## Bi2O2(TeO3) in Aem2, orthorhombic
r2SCAN+rVV10 results
calculated band gap: 2.48 eV
experiment: band gap 3.21 eV